Computed values

HSE06 predicts that Zn2Cd3SeTe4 (space group R3m, rhombohedral) has a calculated bandgap energy of 1.34 eV.
r2SCAN+SOC predicts that Cd2Cu2Ba2S5 (space group C2/m, monoclinic) has a calculated bandgap energy of 1.44 eV. Measurements on it find a band gap of 2.21 eV (UV-vis diffuse reflectance).
HISS predicts that a (010)-oriented HgTlCl3 surface (space group Pnma, orthorhombic) (8.6 Å thick film) has a calculated bandgap energy of 4.40 eV. In the lab, bulk HgTlCl3 (Pnma) shows a band gap of 2.74 eV (single crystal, 292 K, optical absorption edge).
HISS predicts that Bi2In6Ni (space group P-62m, hexagonal) has a calculated bandgap energy of 0.00 eV.
HISS+SOC predicts that Sn2HfS2Se4 (space group C2/m, monoclinic) has a calculated bandgap energy of 1.11 eV.
HSE06 predicts that a (101)-oriented ZrPdAs2 surface (space group P4/nmm, tetragonal) (14.2 Å thick film) has a calculated bandgap energy of 0.00 eV.
HISS gives FrPbSb (space group C2/m) a calculated bandgap energy of 0.00 eV.
PBEsol predicts that a (010)-oriented IrBaP surface (space group Cmce, orthorhombic) (7.7 Å thick film) has a calculated bandgap energy of 0.00 eV.
HSEsol predicts that a (11-20)-oriented GaPdRu2Sc4 surface (space group R-3m, rhombohedral) (11.4 Å thick film) has a calculated bandgap energy of 0.00 eV.
PBEsol+SOC gives RhSrF6 (space group R-3m, rhombohedral) (remark: doubtful: so small a gap may close between the k-points) a calculated bandgap energy of 0.06 eV.
optB86b-vdW predicts that the (10-11) surface of HfCu2 (space group P6/mmm) (6.7 Å film) has a calculated bandgap energy of 0.00 eV.
HSE06 gives a (010)-oriented Bi2Co2TaSc surface (space group Pmn2_1, orthorhombic) (8.6 Å thick film) a calculated bandgap energy of 0.47 eV.
HSE06 gives a (100)-oriented Mo4W2Nb surface (space group I4mm, tetragonal) (4.7 Å thick film) a calculated bandgap energy of 0.00 eV.
HSE06 gives a (100)-oriented RuMnCaGe2 surface (space group I-4m2, tetragonal) (8.0 Å thick film) a calculated bandgap energy of 0.00 eV.
HSE06 gives a (100)-oriented CuAuYSi2 surface (space group I-4m2, tetragonal) (12.1 Å thick film) a calculated bandgap energy of 0.00 eV.
HSE06 predicts that a film, in (110) orientation, of CaBa3 (~14 Å thick, outermost Ba replaced by Eu) has a calculated bandgap energy of 0.00 eV.
HSE06 gives Ti3Ru2 (space group P4/mmm) a calculated bandgap energy of 0.00 eV.
PBEsol predicts that ZnCdS2 (space group Pmc2_1, orthorhombic) has a calculated bandgap energy of 1.45 eV.
PBEsol+U predicts that a film, in (11-20) orientation, of V3PO7 (film thickness ~8 Å, plane indexed on the ordered lattice, Ti replacing the outermost V atoms) has a calculated bandgap energy of 1.05 eV.
PBE0-1/3 predicts that ZrHf3Se8 (space group R-3m, rhombohedral) has a calculated bandgap energy of 2.14 eV.
HSE06 predicts that Rh3Ta (space group R-3m, rhombohedral) has a calculated bandgap energy of 0.00 eV.
HISS predicts that In2Zn2Sc2YLa (space group P-4m2, tetragonal) has a calculated bandgap energy of 0.00 eV.
HISS+SOC gives the (100) surface of SrMg2O3 (space group Immm) (10.0 Å film) a calculated bandgap energy of 4.24 eV.
HISS gives a (110)-oriented CuZr2Hf surface (space group P4/mmm, tetragonal) (4.4 Å thick film) a calculated bandgap energy of 0.00 eV.